Experiment gives ZrGeO4 (I41/a) a volume of 10.41 Å³/atom (diffraction). We ran DFT-HSE06 on ZrGeO4 (I41/a) and found that its volume is 10.4 Å³/atom. As measured, NbN (hexagonal epsilon-NbN, P63/mmc) has a bulk modulus of 373.3 GPa (ceramic, 300 K, ultrasonic interferometry). We ran rev-vdW-DF2 on NbN (I41md) and found that its bulk modulus is 320 GPa.